Calculations on Zr6RhIn (R-3) with r²SCAN yield a bulk modulus of 97 GPa.
Calculations on Na2MnP5O15 (P21/m) with r2SCAN+U yield a bulk modulus of 37 GPa.
Calculations on NiCu3 (P-6m2) with r²SCAN yield a bulk modulus of 177 GPa.
Calculations on PdPt7 (Fm-3m) with r²SCAN yield a bulk modulus of 254 GPa.
With r²SCAN, we obtain for Ag7In (Fm-3m) a bulk modulus of 100 GPa.
Calculations on LaMgCu2Ge2 (P-3m1) with r²SCAN yield a bulk modulus of 90 GPa.
Calculations on TaRu7 (P-6m2) with r²SCAN yield a bulk modulus of 313 GPa.
With r²SCAN, we obtain for Ta4AlSi (I422) a bulk modulus of 209 GPa.
Calculations on TcSO6F (P21/c) with r2SCAN+rVV10 yield a bulk modulus of 16 GPa.
With r²SCAN, we obtain for CaMgNi3B (P6/mmm) a bulk modulus of 103 GPa.
Calculations on BaRh12Si6 (R-3m) with r²SCAN yield a bulk modulus of 164 GPa.
With r²SCAN, we obtain for YMgPd4Sn2 (R-3m) a bulk modulus of 114 GPa.
Calculations on Ta2V3Pt (P63/mmc) with r²SCAN yield a bulk modulus of 234 GPa.
Calculations on spinel zinc thiochromite with r²SCAN yield a bulk modulus of 96 GPa. Measurements on ZnCr2S4 (Fd-3m) find a bulk modulus of 96 GPa (300 K, synchrotron powder XRD in a diamond anvil cell with helium).
Calculations on C22H42Si2 (P-1) with r2SCAN+rVV10 yield a bulk modulus of 10 GPa.
Calculations on Ca3Mn(SO4)2(OH)6·3H2O (P63/mmc) with r2SCAN+U yield a bulk modulus of 57 GPa.
With r²SCAN, we obtain for Ni2ZnP (Pnma) a bulk modulus of 163 GPa.
With r²SCAN, we obtain for Ag2Mn3S6 (C2/m) a bulk modulus of 49 GPa.
Calculations on La6Ge2PSe3 (C2/m) with r2SCAN+rVV10 yield a bulk modulus of 68 GPa.
Calculations on Mn6RuRh (P4/mmm) with r²SCAN yield a bulk modulus of 125 GPa.
With r²SCAN, we obtain for Ti4GaSb (P4/mcc) a bulk modulus of 110 GPa.
Calculations on Mg3IrCu2 (P-3m1) with r²SCAN yield a bulk modulus of 99 GPa.
With r2SCAN+rVV10, we obtain for Sr3P (R-3m) a bulk modulus of 17 GPa.
With r²SCAN, we obtain for NiPtSb4 (P2/m) a bulk modulus of 103 GPa.